Calculated properties

compound & symmetry & system & theory & mean atomic volume [Å^3/atom] & measured \\
\hline
hexagonal close-packed Rb & - & - & PBEsol+D3(BJ) & 79 & Rb (Im-3m): volume = 87.10 Å³/atom (5 K, diffraction) \\
Ru$_3$Al & Fm$\bar{3}$m, cubic & - & PBE & 14 & - \\
BPS4 & I-4 & - & PET-OMAD-S (machine-learned potential) & 19 & BPS4 (I222): volume = 22.15 Å³/atom (diffraction) \\
BN & P63/mmc & - & r²SCAN+rVV10 & 5 & BN (F-43m): volume = 5.91 Å³/atom (diffraction) \\
GaBP$_2$ & P$\bar{4}$m2, tetragonal & pressurized to 1.5 GPa & PBEsol & 15 & - \\
W$_2$Ag & P$\bar{3}$m1, trigonal & - & LDA & 16 & - \\
RhIrAl2 & P4/mmm & - & PBEsol & 13 & - \\
K$_2$PdBr$_4$ & P4/mmm, tetragonal & +3% [001] uniaxial strain & SCAN & 34 & unstrained K2PdBr4 (P4/mmm): volume = 33.79 Å³/atom (diffraction) \\